Calculated properties

tetragonal In₂AsSb in P4̄m2 was studied in MACE-MPA-0 (machine-learned potential), where its elastic modulus C44 equals 26.96 GPa, its Poisson's ratio (Voigt–Reuss–Hill average) equals 0.322, its Vickers hardness HV from an empirical formula equals 2.775 GPa, its aggregate compressional wave velocity VP equals 3.607 km/s, its aggregate shear-wave velocity VS equals 1.850 km/s and its Debye temperature from elastic constants equals 192.4 K.
rhombohedral Y₂Sc₂GaN₅ in R3m was studied in MACE-MPA-0 (machine-learned potential), where its elastic modulus C44 equals 90.79 GPa.
hexagonal TaW₂N₃ in P6̄m2 was studied in PET-OMAD-S (machine-learned potential), where its elastic modulus C44 equals 116.6 GPa.
rhombohedral ScInN₂ in R3̄m was studied in PET-OMat-S (machine-learned potential), where its elastic modulus C44 equals 74.32 GPa, its Poisson's ratio (Voigt–Reuss–Hill average) equals 0.273, its aggregate compressional wave velocity VP equals 6.899 km/s, its aggregate shear-wave velocity VS equals 3.856 km/s and its Debye temperature from elastic constants equals 553.9 K.
wurtzite InAs in P6₃mc was studied in PET-MAD-S 1.6+D3(BJ) (machine-learned potential), where its elastic modulus C44 equals 21.81 GPa, its Poisson's ratio (Voigt–Reuss–Hill average) equals 0.304, its Vickers hardness HV from an empirical formula equals 3.956 GPa, its aggregate compressional wave velocity VP equals 4.068 km/s, its aggregate shear-wave velocity VS equals 2.158 km/s and its Debye temperature from elastic constants equals 236.4 K. As measured, InAs (F-43m) has a Poisson's ratio of 0.28 (polycrystal), a Knoop hardness of 381 kgf/mm² (300 K), a longitudinal speed of sound of 4.35 km/s and a transverse speed of sound of 2.35 km/s. As measured, InAs (cubic, F-43m) has a Debye temperature of 251 K.
Within SevenNet-0 (machine-learned potential), tetragonal Mo₂Co₃Ni₃ in P4mm is found to have an elastic modulus C44 of 98.67 GPa, a Poisson's ratio (Voigt–Reuss–Hill average) of 0.363, an aggregate compressional wave velocity VP of 6.030 km/s, an aggregate shear-wave velocity VS of 2.796 km/s and a Debye temperature from elastic constants of 411.9 K.
rhombohedral MgZnSn₂O₆ in R3 was studied in SevenNet-l3i5 (machine-learned potential), where its elastic modulus C44 equals 41.82 GPa, its Poisson's ratio (Voigt–Reuss–Hill average) equals 0.323, its aggregate compressional wave velocity VP equals 6.039 km/s, its aggregate shear-wave velocity VS equals 3.085 km/s and its Debye temperature from elastic constants equals 451.6 K.
Heusler MgNi₂Sn was studied in r2SCAN, where its elastic modulus C44 equals 88.17 GPa, its Poisson's ratio (Voigt–Reuss–Hill average) equals 0.315, its aggregate compressional wave velocity VP equals 5.171 km/s, its aggregate shear-wave velocity VS equals 2.687 km/s and its Debye temperature from elastic constants equals 369.2 K.
Within PET-MAD-S 1.6 (machine-learned potential), rhombohedral Sc₄InN₅ in R3̄m is found to have an elastic modulus C44 of 126.3 GPa.
RhCo in P-6m2 was studied in MACE-MPA-0 (machine-learned potential), where its elastic modulus C44 equals 97.74 GPa.
Within PBEsol, Au in Fm-3m is found to have an elastic modulus C44 of 35.22 GPa. As measured, it has a C44 of 42 GPa (fcc).
delta-HfN was studied in PBE, where its elastic modulus C44 equals 120.0 GPa, its Poisson's ratio (Voigt–Reuss–Hill average) equals 0.255, its aggregate compressional wave velocity VP equals 5.941 km/s, its aggregate shear-wave velocity VS equals 3.408 km/s and its Debye temperature from elastic constants equals 497.1 K. When it is measured, the C44 is 150 GPa (295 K, neutron scattering), the Poisson's ratio is 0.28 (sound velocity) and the Debye temperature is 291 K (NaCl type, 298 K, diffraction, X-ray Debye-Waller factors).
WMoN2 in P3m1 was studied in PET-OMAD-S (machine-learned potential), where its elastic modulus C44 equals 55.25 GPa.
tetragonal LaSnPt₂ in P4/mmm was studied in PET-MAD-S 1.6 (machine-learned potential), where its elastic modulus C44 equals 5.32 GPa, its Poisson's ratio (Voigt–Reuss–Hill average) equals 0.442, its aggregate compressional wave velocity VP equals 3.074 km/s, its aggregate shear-wave velocity VS equals 0.992 km/s and its Debye temperature from elastic constants equals 121.0 K.
Within PET-OMat-S (machine-learned potential), trigonal Pb₃Si in P3m1 (remark: doubtful: it relaxed to a cell whose proportions differ from the given one's by over 8%) is found to have an elastic modulus C44 of 4.17 GPa.
lonsdaleite-type Sn was studied in PBEsol, where its elastic modulus C44 equals 18.89 GPa.